Calculated properties

Compound, Space group, Case, Theory, Remark, Result, observed
PbRuBa2S6, #123, at 4 GPa, PBEsol, -, electronic density of states near the Fermi level (within about 0.2 eV) 0.545 states/eV per atom; highest spin magnetic moment among all atomic sites 1.680 μB, -
KHCl2, I4/mcm, -, TM, -, calculated VBM–CBM gap 5.7 eV, -
V3MgN, #221, -, PET-OMat-S (machine-learned potential), -, mean atomic volume 13 Å3/atom, -
elpasolite InNaCs2F6, -, -, PBEsol, -, bulk modulus B 38 GPa, -
ZrPbN2, #166, on the lattice of CaZrN2, r2SCAN, -, "calculated direct gap E_g,dir 1.279 eV", -
wurtzite magnesium telluride, -, -, PBEsol, -, effective mass of electrons 0.17 m_e, -
TiBiF6, #148, -, PBEsol, -, magnetic moment per atom 0.1 μ_B/atom, -
BaSrGeAs2, P21, "+1.5% biaxial strain in the (001) plane, other dimensions held", r2SCAN, -, effective mass of electrons 0.54 m_e, -
C4H7BrINTe2, #9, at 6 GPa, r2SCAN, -, mean atomic volume 13 Å3/atom, -
RuTaLiSi, #216, -, SG4, -, effective mass of electrons 0.35 m_e, -
vanadium dioxide, #88, on the lattice of NbO2, r2SCAN, -, magnetic moment per atom 0.3 μ_B/atom, -
wurtzite MgSe, P63mc, -0.75% uniaxial strain along [1-100], rev-vdW-DF2, -, "calculated direct gap E_g,dir 2.616 eV", "unstrained MgSe (zincblende, F-43m): band gap = 4.0 eV"
CoSr2Ge, #160, +2% uniaxial strain along [0001], r2SCAN, -, ⟨ε_⊥⟩ -0.120 %, -
CrCoPt6, P4mm, -2% biaxial strain in the (001) plane, HSE06, -, magnetic moment per atom 0.0 μ_B/atom, -
zinc telluride, #136, +4.5% shear strain between [110] and [001], PBEsol, -, "calculated direct gap E_g,dir 1.315 eV", unstrained ZnTe (F-43m): band gap = 2.26 eV
AuAgSn4, R-3m, -, r2SCAN, -, mean atomic volume 25 Å3/atom, -
V4N, #221, -, r2SCAN, -, a-axis lattice constant 3.909 Å; theoretical density 6.055 g/cc; average nearest-neighbor distance 2.116 Å; shortest V nearest-neighbour distance 1.954 Å; longest center-to-vertex distance in the V coordination polyhedron 2.764 Å, -
manganese ditelluride, #64, -0.8% biaxial strain in the (001) plane, rev-vdW-DF2, -, "ΔE vs. the undeformed cell 0.584 meV atom⁻¹; average in-plane normal stress (+ tensile, − compressive) -0.405 GPa", -
rutile NbO2, P42/mnm, -, revTPSS, -, electronic density of states near the Fermi level (within about 0.2 eV) 0.487 states/eV per atom, -
indium antimonide, -, -, TPSS, -, formation energy -0.1 eV/atom, "formation enthalpy = -30.5 kJ/mol (zincblende, 300 K)"
ZnMnLa2As2S2, #115, -, PBEsol, -, highest spin magnetic moment among all atomic sites 3.649 μB, -
HfAuF6, R-3, -, SevenNet-0 (machine-learned potential), -, elastic stiffness constant C11 -10.94 GPa; elastic stiffness constant C12 23.97 GPa; elastic stiffness constant C13 8.02 GPa; elastic stiffness constant C33 17.02 GPa; elastic stiffness constant C44 -43.06 GPa, -
GaHg2AgTe4, #82, -, PBEsol, -, theoretical density 7.035 g/cc; average nearest-neighbor distance 2.700 Å; a-axis lattice constant 6.361 Å; c lattice constant 12.71 Å; average nearest-neighbor distance at the 4-coordinate Ag site 2.725 Å, -
CdCl3, #5, -, HSE06, -, effective mass of electrons 1.65 m_e, -
Cd6S2Se3Te, Cm, -, Stillinger-Weber (force field), without LO-TO splitting, highest-frequency Γ mode without LO–TO splitting 354 cm-1, -
IrCoLa, #74, at 10 GPa, r²SCAN+SOC, -, electronic density of states near the Fermi level (within about 0.2 eV) 0.853 states/eV per atom, -
InPdU, #189, -, BEEF-vdW, -, electronic density of states near the Fermi level (within about 0.2 eV) 1.678 states/eV per atom; spin polarization ratio near the Fermi energy 62.47 %; highest spin magnetic moment among all atomic sites 2.391 μB, ordered moment = 1.5 μB (for U)
MgPb3TeSe3, Pm, -, HSE06, -, "calculated direct gap E_g,dir 0.728 eV", -
CdCuNaS2, #156, -, r2SCAN, -, calculated VBM–CBM gap 0.4 eV, -
NdSF, #129, -, SevenNet-0 (machine-learned potential), -, mean atomic volume 18 Å3/atom, volume = 17.88 Å³/atom (diffraction)
TiSHCl, #160, -, r²SCAN+D3(BJ), -, effective mass of electrons 1.66 m_e, -
In3AlRh2Co2Fe4Hf4, #42, -, PET-OMat-S (machine-learned potential), -, formation energy -0.4 eV/atom, -